First-principles data

NiCo [Pmma], at 9 GPa / GGA-PBEsol / cell length a: 3.930 angstrom / lattice constant b: 2.407 angstrom / lattice parameter c: 4.236 angstrom / volumetric mass density: 9.747 g/cm³ / mean nearest-neighbor separation: 2.394 angstrom / Co-site bond length averaged over the 12 nearest neighbours: 2.420 angstrom
CoSmGe [P4/nmm] / PBEsol+SOC / average DOS within approximately ±0.2 eV of the Fermi level: 3.386 states/eV per atom / maximum local spin moment: 5.442 μ_B / maximum magnitude of the site-projected orbital moment: 1.760 μ_B
InMgPd8Pt2Ge2 [I4/mmm], biaxial ε∥ = +1.2%, (001) plane / MS-B86bl / average DOS within approximately ±0.4 eV of the Fermi level: 0.679 states/eV per atom
Sn2Pd7InAu2 [Cm] / HSE03+SOC / average DOS within approximately ±0.4 eV of the Fermi level: 0.339 states/eV per atom
A15 AuV3, biaxial ε∥ = +0.75%, (111) plane / GGA-PBEsol / volume per atom: 14.0 Å3/atom [measured: unstrained AuV3 (Pm-3m): volume 15.57 Å³/atom (diffraction)]
Ni5Sc [P6/mmm] / r²SCAN+rVV10 / average DOS within approximately ±0.2 eV of the Fermi level: 0.725 states/eV per atom / spin polarisation in the vicinity of the Fermi level: -51.06 % / maximum local spin moment: 0.472 μ_B
TaNb11 [Cmmm], under 3 GPa / r²SCAN / lattice parameter c: 6.563 angstrom / volumetric mass density: 9.388 g/cm³ / mean nearest-neighbor separation: 2.833 angstrom / volumetric strain: -1.630 %
GaZr6Si [P-6m2], cell parameters taken from Ti6GaSi / r²SCAN / average DOS within approximately ±0.2 eV of the Fermi level: 0.500 states/eV per atom
Sn4CdSe5 [I4/mmm] / HSE12s (remark: doubtful) / theoretical band-gap energy: 0.25 eV
CrTi3B4 [R-3m] / GGA-PBEsol / theoretical band-gap energy: 0.00 eV
antiperovskite Ca3SnO [Pm-3m], +0.75% biaxial strain in the (110) plane / GGA-PBEsol / E_strained − E_unstrained: 0.901 meV per atom / direction-averaged in-plane stress σip (positive for tension): 1.031 GPa
PdRhLa2B2N2 [P-4m2] / GGA-PBEsol (remark: doubtful: it relaxed to a cell whose proportions differ from the given one's by over 8%) / volume per atom: 13.8 Å3/atom
VNi3Pt3Si2 [I-4m2], under 6 GPa / GGA-PBEsol / average DOS within approximately ±0.2 eV of the Fermi level: 0.467 states/eV per atom
AlTeF [P-1] / rev-vdW-DF2 / cell length a: 4.044 angstrom / lattice constant b: 5.537 angstrom / lattice parameter c: 6.564 angstrom / volumetric mass density: 4.215 g/cm³ / mean nearest-neighbor separation: 2.105 angstrom
PbRuO3 [P21/m], at 4 GPa / HSE06+D3 / longest center-to-vertex distance in the Pb coordination polyhedron: 2.409 angstrom / volumetric strain: -4.270 %
Si5Ge6C [P3m1] / GGA-PBEsol / ΔEf: 0.23 eV per atom
Ag2Sr2PSb [P-6m2], under 2 GPa / N12 / average DOS within approximately ±0.2 eV of the Fermi level: 0.051 states/eV per atom
TiMo3Se2Te6 [P3m1] / DFT-LDA / average DOS within approximately ±0.4 eV of the Fermi level: 0.276 states/eV per atom
Al2SSe2 [I4_1md], under 2 GPa / GGA-PBEsol / median of the optical transition energies: 5.935 eV
In2NaAgTe4 [Fmm2] / PET-OMAD-S (machine-learned potential) / volume per atom: 35.2 Å3/atom
TiFe2Ge [Fm-3m], on the lattice of HfFe2Ge / GGA-PBEsol (remark: doubtful: differences from other cells or methods may come from unequal k-meshes, smearings or other settings) / bulk modulus B: 146 GPa
VNbCaO6 [Cm], [010]–[100] shear strain: +1.5% / WC (remark: doubtful) / me*: 2.48 mₑ
NiHfGe2 [Pmn2_1], biaxial ε∥ = +1.5%, (100) plane / GGA-PBEsol / average DOS within approximately ±0.2 eV of the Fermi level: 0.396 states/eV per atom / E_strained − E_unstrained: 3.847 meV per atom / direction-averaged in-plane stress σip (positive for tension): 2.608 GPa
TaHf2VSi4 [Pmmm] / DFT-LDA / average DOS within approximately ±0.2 eV of the Fermi level: 0.542 states/eV per atom